WNi2Ga in P4/mmm
functional: HSE06
calculated E_gap: 0.00 eV

MoNb₅Co₄Ni₂ in Imm2, #44
functional: PBEsol
mass per unit volume: 9.251 g/cm3
nearest-neighbor distance averaged over all atoms: 2.473 angstrom
a-axis length: 4.218 angstrom
length of lattice vector b: 12.06 angstrom
lattice parameter c: 6.446 angstrom
average Mo-site bond length (8 nearest neighbors): 2.433 angstrom

EuNi5 in P6/mmm
functional: v2-sregTM
magnetization M: 1.38 μB/atom

Ca₃Zn₃Hg in Imm2, #44
functional: LDA
calculated E_gap: 0.00 eV

Rb₃TcO₄ in I-42m, #121, under uniaxial strain of -2% in the [100] direction
functional: mBJ
remark: doubtful
hole effective mass m_h* harmonically averaged over directions: 8.890 m_e

Hf₂Ru₂SiGe₃ in Amm2, #38
functional: mBEEF
calculated E_gap: 0.00 eV

GaGe in F-43m, #216, with the lattice vectors of SnGe
functional: PBEsol
remark: without LO-TO splitting
maximum zone-center phonon frequency (no LO-TO splitting): 138 cm^-1

PtNi7 in P-6m2
functional: HSE06
magnetization M: 0.84 μB/atom

PdCo₆Au₂In₃ in P3m1, #156
functional: r2SCAN
calculated E_gap: 0.00 eV

Ge₄SSe₆Te in P3m1, #156, with the lattice vectors of Pt₄SSe₆Te
functional: r2SCAN+D3(BJ)
nearest-neighbor distance averaged over all atoms: 2.593 angstrom
average Ge-site bond length (6 nearest neighbors): 2.602 angstrom

Sc4SeSTe4 in Pm
functional: r2SCAN+D3(BJ)
cell volume per atom: 27.8 A^3/atom

CoAg₃Au₃In₅ in P3m1, #156
functional: N12
cell volume per atom: 21.3 A^3/atom

Y₄GeBiSe₂ in P2/m, #10
functional: PBEsol
near-Fermi-level density of states (DOS, window half-width ≈ 0.4 eV): 0.285 states/eV per atom

VFe₅Al₂ in R-3m, #166
functional: PBEsol
remark: doubtful
ΔH_f: -0.32 eV/atom

TlMnF₆ in R-3, #148
functional: r2SCAN
magnetization M: 0.48 μB/atom

KYS2 in R-3m
functional: r2SCAN
calculated E_gap: 2.74 eV
observed: KYS2 (R-3m): band gap = 4.01 eV (doped, band edge in photoluminescence excitation)